Computed values

formula & space group & system & functional & V/N [A^3/atom] & expt. \\
\hline
RbLuS2 & R-3m & - & PET-OMAD-S (machine-learned potential) & 25.4 & volume = 26.25 Å³/atom (293 K, diffraction) \\
MgCNi3 & Pm-3m & biaxial ε∥ = -3%, (001) plane & MACE-MPA-0 (machine-learned potential) & 10.6 & - \\
calcite CaCO3 & - & biaxial ε∥ = +0.8%, (0001) plane & PW91 & 12.7 & unstrained CaCO3 (R-3c): volume = 12.26 Å³/atom (diffraction) \\
fcc Li & - & biaxial ε∥ = +3.6%, (110) plane & SevenNet-l3i5 (machine-learned potential) & 21.1 & unstrained Li (Fm-3m): volume = 21.35 Å³/atom (diffraction) \\
GeSnSSe & R3m & - & PBEsol & 22.8 & - \\
B4 MgSe & - & - & MS2 & 26.2 & - \\
half-Heusler TiNiGe & F-43m & - & PBEsol & 14.6 & - \\
Al3Ir & P6_3/mmc & biaxial ε∥ = -1.5%, (0001) plane & r²SCAN & 14.9 & - \\